We ran PBEsol on PbGe7SeTe7 in Cm and found that its cell volume per atom is 26.7 A^3/atom.

When hexagonal Mo2AlN in P63/mmc is calculated with PBEsol, the cell volume per atom is 12.6 A^3/atom.

When tetragonal BiScOS2 in P4/nmm is calculated with MS0, the cell volume per atom is 19.5 A^3/atom.

We ran MACE-MPA-0 (machine-learned potential) on trigonal SrV2O6 in P-31m and found that its cell volume per atom is 13.4 A^3/atom. Measurements on SrV2O6 (Pnma) find a volume of 12.49 Å³/atom (diffraction).

We ran HSE06 on tetragonal Ga3N2As in I-4m2 and found that its cell volume per atom is 14.6 A^3/atom.

When tetragonal Hg3Ni4Si in P4/mmm (at 9 GPa) is calculated with PET-OMat-S (machine-learned potential), the cell volume per atom is 13.7 A^3/atom.

When rhombohedral CsCuF6 in R-3 is calculated with MS1, the cell volume per atom is 17.3 A^3/atom.

We ran BEEF-vdW on rhombohedral CaAgAl4Ge2 in R-3m and found that its cell volume per atom is 21.0 A^3/atom.

When tetragonal FeCo3Al2 in P4/mmm (-0.5% uniaxial strain along [001]) is calculated with MACE-MPA-0 (machine-learned potential), the cell volume per atom is 11.6 A^3/atom.

When monoclinic SiO2 in P21/c is calculated with PBEsol, the cell volume per atom is 16.4 A^3/atom. In the lab, SiO2 (P3221) shows a volume of 13.03 Å³/atom (diffraction).

When HfMn2Ni9 in I4/mmm (I4/mmm order with 67% unlike pairs) is calculated with PBEsol, the cell volume per atom is 11.3 A^3/atom.

We ran r2SCAN on Ni2GeSi in P21/m and found that its cell volume per atom is 12.6 A^3/atom.